DFT results

At the MACE-MPA-0 (machine-learned potential) level, TiWSi4 [F222] shows a volume of 14 Å³/atom. At the LAK level, ordered Sn0.5Ge0.25Si0.25 [No. 156] (under biaxial strain of +1.5% in the (0001) plane) shows a ΔE vs. the undeformed cell of 5.217 meV atom⁻¹ and an average in-plane normal stress (+ tensile, − compressive) of 1.879 GPa. At the revPBE level, Pb4S3Te [Cm] shows a conduction-band effective mass of 0.99 m_0. At the revPBE level, In2AlGaO6 [No. 146] (under biaxial strain of -1% in the (0001) plane) shows a ΔE vs. the undeformed cell of 2.807 meV atom⁻¹ and an average in-plane normal stress (+ tensile, − compressive) of -4.025 GPa. According to PBEsol, α-Zn3P2 [P42/nmc] (-1% biaxial strain in the (001) plane) has a ΔE vs. the undeformed cell of 1.511 meV atom⁻¹ and an average in-plane normal stress (+ tensile, − compressive) of -1.167 GPa. According to PBEsol, cubic SrVO3 [Pm-3m] (-1.2% biaxial strain in the (110) plane) has a theoretical density of 5.669 g/cm³, a mean NN distance of 2.048 Å, a smallest first-neighbour distance of oxygen of 1.885 Å, a longest O–neighbour distance in the first coordination sphere of 1.904 Å and an out-of-plane strain ε_⊥ for the (110) orientation of 0.810 %. At the PBE level, PdNiGeSi [Pmn21] shows a volume of 14 Å³/atom. At the RPBE level, Pb4SnSe5 [I4/mmm] (-1% biaxial strain in the (001) plane) shows a ΔE vs. the undeformed cell of 2.175 meV atom⁻¹ and an average in-plane normal stress (+ tensile, − compressive) of -1.157 GPa. At the LDA level, As2Sb2SeTe5 [Cm] (remark: doubtful: it includes the strain energy of another functional's geometry) shows a ΔH_f of 0.0 eV/atom. At the PBE+D3 level, ordered AlP0.2Sb0.8 [No. 160] (remark: doubtful: the gap is so narrow that the bands may be inverted) shows a conduction-band effective mass of 0.13 m_0. At the PBE level, Sr2ScTaO6 [No. 123] shows an a of 4.060 Å, a length of lattice vector c of 8.212 Å, a theoretical density of 6.100 g/cm³, a mean NN distance of 2.143 Å, a smallest first-neighbour distance of strontium of 2.717 Å and a longest Sr–neighbour distance in the first coordination sphere of 3.067 Å. According to SevenNet-0 (machine-learned potential), ScNbO4 [P-4m2] has a volume of 11 Å³/atom. At the MACE-MPA-0 (machine-learned potential) level, BiScO3 [P3m1] (remark: doubtful: the cell is unstable against strain in DFT) shows a stiffness matrix element C11 of 178.9 GPa, a stiffness matrix element C12 of 155.9 GPa, a stiffness matrix element C13 of 81.30 GPa, a stiffness matrix element C33 of 105.2 GPa and a stiffness matrix element C44 of 59.50 GPa. At the r2SCAN level, A15 Nb3Si [Pm-3n] (at 2 GPa) shows a volume of 16 Å³/atom. Measurements on Nb3Si (Pm-3m) at ambient pressure find a volume of 18.79 Å³/atom (diffraction). At the PBEsol level, gamma′-NbCo3 shows a B_0 of 263 GPa. At the HSE06@PBE level, ordered Cd0.5Zn0.5S [No. 160] (under biaxial strain of -1% in the (10-10) plane) shows a calculated min. direct gap of 2.389 eV. According to PBE, ordered Mg0.75Zn0.25O [No. 166] (-0.5% uniaxial strain parallel to [0001]) has a volume of 10 Å³/atom. According to PET-OMat-S (machine-learned potential), CsKCr4As4 [C2/m] has a Voigt–Reuss–Hill shear modulus of 24.91 GPa and a VRH Young's modulus of 63.66 GPa. At the rev-vdW-DF2 level, WTiS2Te2 [P-6m2] shows a volume of 22 Å³/atom. According to rSCAN, Sn2PbSi [No. 160] (fixed Sn2GeSi cell) (remark: doubtful) has a DOS near E_F (about ±0.2 eV) of 0.054 states/eV per atom. At the r2SCAN level, NaLiNbSe2 [No. 156] shows a calculated band gap of 0.0 eV. At the PBE level, anatase HfO2 (under biaxial strain of -1% in the (001) plane) shows a static dielectric constant κ of 13. In experiments on HfO2 (phase not stated), the static permittivity is 25 (gate dielectric). At the r2SCAN level, CdSn2O3 [No. 12] (-2.4% uniaxial strain parallel to [010]) shows a conduction-band effective mass of 0.40 m_0. According to Stillinger-Weber (force field), Hg3SeTe2 [No. 156] (remark: without LO-TO splitting) has a maximum zone-center phonon frequency (no LO-TO splitting) of 204 cm^-1. At the PBE level, BiAlSe3 [No. 161] shows a conduction-band effective mass of 0.96 m_0. At the PBEsol level, Sr3ZrTi2O9 [No. 164] ([11-20], [0001] shear strain component = +0.75%) shows a calculated min. direct gap of 2.431 eV. At the r2SCAN level, Sn6PAs3 [R-3m] (at 2 GPa) (remark: doubtful) shows a DOS near E_F (about ±0.2 eV) of 0.279 states/eV per atom. At the HSE06 level, HfTiZr2O8 [No. 2] (under biaxial strain of +1.5% in the (001) plane) shows a calculated min. direct gap of 3.994 eV. According to GFN1-xTB (tight binding), CSi5 [No. 156] has a volume of 18 Å³/atom. According to PBE, ordered W0.5Mo0.5N [No. 156] (under biaxial strain of +1.5% in the (10-10) plane) has a volume of 12 Å³/atom. According to HSE06, TiSnS3Se [No. 156] (under biaxial strain of +0.8% in the (0001) plane) (remark: doubtful: the step to a band edge, which was taken from another method's bands, may not hold here) has a calculated min. direct gap of 0.921 eV. At the rVV10 level, BP [No. 194] shows a theoretical density of 2.096 g/cm³, a mean NN distance of 1.858 Å, an a of 3.219 Å, a length of lattice vector c of 7.379 Å and an avg. NN distance at the P site (3 neighbors) of 1.858 Å. Experiment gives BP (cubic, F-43m) a density of 2.97 g/cm³.